Simulation summary

BEEF-vdW predicts that KUCuS3 (Cmcm) (+1.5% uniaxial strain along [001], other dimensions held) has a N(E) within ~0.4 eV of E_F of 0.639 states/eV per atom, a spin polarisation in the vicinity of the Fermi level of 99.69 % and a largest local magnetic moment (spin contribution) of 2.066 Bohr magnetons.
r2SCAN predicts that GeIr (P6₃/mmc) has a speed of sound (longitudinal, polycrystalline) of 4.764 km s⁻¹, a transverse elastic wave velocity in the polycrystal of 2.382 km s⁻¹ and an elastic-constant Debye temperature T_D of 314.7 K. In the lab, GeIr (Pnma) shows a Debye temperature of 160 K (polycrystal, calorimetric, T^3 term of normal-state low-temperature heat capacity).
PET-OMAD-S (machine-learned potential) gives BaCaCdSb₂ (Cmc2₁) (+1% [100] uniaxial strain) a strain energy per atom of 0.595 meV per atom and an applied uniaxial stress (σ > 0 for tension) of 0.580 GPa.
r2SCAN+D3(BJ) gives C₃₂H₂₆P₂O₄ (P1̄) a CBM effective mass of 2.23 m_0.